First-principles data

C10H6As4Te4 (space group Fmmm) by r2SCAN+D3(BJ) => mean atomic volume 19.4 Å3/atom
PtNi3Si2 (space group P-6m2), external pressure of 1.5 GPa by TM => density of states within about 0.2 eV of the Fermi energy 0.548 states/eV per atom
YMn2Sn2 (space group I4/mmm) by SCAN (remark: not the ground state) => calculated bandgap 0.00 eV
Rb4AuH3 (space group Fmmm) by DFT-r2SCAN => hole effective mass (harmonic mean over directions) 0.644 mₑ
LaZrPd2Ge2 (space group P-3m1) by PBEsol+DMFT => calculated bandgap 0.00 eV
V4Pd4AgAu3 (space group C2), ε_biax = +1% in the (001) plane by DFT-r2SCAN (remark: doubtful) => energy relative to the unstrained structure 1.008 meV atom⁻¹, average in-plane normal stress (+ tensile, − compressive) 0.939 GPa
ZrV2C (space group Cmcm), ε_biax = -1.2% in the (010) plane by DFT-r2SCAN => largest C–ligand distance in the first coordination shell 2.645 Å, out-of-plane strain normal to (010) 0.935 %
RuNi2Al3 (space group P-3m1), ε_biax = +1.5% in the (11-20) plane by HSEsol => mean atomic volume 12.2 Å3/atom
Ni7Ge (space group P-6m2), ε_biax = +1.2% in the (0001) plane by DFT-PBEsol => magnetic moment per atom 0.31 μB/atom
GeZrO3 (space group R3m) by r2SCAN0 => mean atomic volume 14.1 Å3/atom
Sc2CoSn (space group P4/mmm) by DFT-PBEsol (remark: doubtful) => largest on-site spin moment 0.694 μB
HfPtGe (space group Pnma), with the lattice vectors of WPtGe by optB88-vdW => density of states within about 0.4 eV of the Fermi energy 0.322 states/eV per atom
V2Sn (space group Cmcm), on the lattice of V2Al by DFT-HSE06 => calculated bandgap 0.00 eV
thiospinel CuRh2S4 by DFT-r2SCAN => theoretical density 5.604 g/cc, avg. NN distance rNN 2.300 Å, unit-cell parameter a 9.805 Å, average distance from the S site to its 4 nearest neighbors 2.344 Å [experimental value: density = 5.48 g/cm³ (cuprorhodisite), a = 9.79 Å (spinel)]
BaAu2P2 (space group I4/mmm) by DFT-PBEsol => density of states within about 0.2 eV of the Fermi energy 0.222 states/eV per atom
Cu3Sn (space group P63/mmc), ε_biax = -2.4% in the (11-20) plane by PET-MAD-S 1.6 (machine-learned potential) => energy relative to the unstrained structure 7.487 meV atom⁻¹, average in-plane normal stress (+ tensile, − compressive) -3.624 GPa
Rh5PtNi4 (space group P3m1), uniaxially strained by -1.2% along [0001] by DFT-PBEsol => magnetic moment per atom 0.38 μB/atom
PoBiBr (space group P3m1), uniaxially strained by +2% along [11-20] by HSE06+D3 => mean atomic volume 36.2 Å3/atom
TaNb3As4Se4 (space group C2) by DFT-PBEsol => mean atomic volume 18.4 Å3/atom
Mg3Hg5S8 (space group R3m), at 3 GPa by DFT-PBEsol => hole effective mass (harmonic mean over directions) 0.186 mₑ
wolframite-type InNbO4 by vdW-DF2 (remark: doubtful) => hole effective mass (harmonic mean over directions) 2.041 mₑ
CdAl2Te4 (space group P-42m) by DFT-PBEsol (remark: without LO-TO splitting) => ω_max(Γ) 345 cm⁻¹
SiO2 (space group P21), applied [100]–[010] shear of +4.5% by DD-PBE0 => calculated min. direct gap 10.29 eV [experimental value: unstrained SiO2 (P42/mnm): optical gap = 8.75 eV (single crystal, 290 K, optical absorption threshold)]
Be8HfTa3 (space group Fmmm) by PBEsol+SOC => density of states within about 0.4 eV of the Fermi energy 0.365 states/eV per atom
Co2GaGe (space group Fm-3m), with the lattice vectors of Co2AlGe by DFT-r2SCAN => density of states within about 0.2 eV of the Fermi energy 0.317 states/eV per atom, average Fermi velocity 6.359 10⁵ m/s, degree of spin polarisation around EF 26.60 %, Voigt–Reuss–Hill shear modulus 66.75 GPa, VRH Young's modulus 180.7 GPa, elastic stiffness c11 298.6 GPa
Ba3Au2Zn2P4 (space group P-3m1) by DFT-r2SCAN => unit-cell parameter a 4.320 Å, lattice constant c 16.55 Å, theoretical density 6.585 g/cc, avg. NN distance rNN 2.700 Å, minimum first-shell distance around Ba 3.242 Å, largest Ba–ligand distance in the first coordination shell 3.689 Å
ordered Nb3In0.25Al0.75 (space group Pmmm), uniaxially strained by +1.5% along [010] by vdW-DF-C09 (remark: doubtful: the average over energy may be far from the value at the Fermi level itself, and can even change the other way) => density of states within about 0.4 eV of the Fermi energy 1.195 states/eV per atom
Ag7Cu3 (space group C2/m) by EAM (force field) => mean atomic volume 15.8 Å3/atom
Cr2AgSe4 (space group Fd-3m), ferromagnetic alignment by DFT-PBEsol => mean atomic volume 20.7 Å3/atom
GaSb (space group P2/m) by DFT-r2SCAN => E_f 0.25 eV/atom [experimental value: GaSb (F-43m): formation enthalpy = -41.8 kJ/mol, or -0.217 eV/atom (298 K)]
YCoGeSi (space group Cmcm) by DFT-r2SCAN => mean atomic volume 16.7 Å3/atom
LaAlP2O6 (space group R-3m), external pressure of 15 GPa by DFT-HSE06 => electron band mass 0.57 mₑ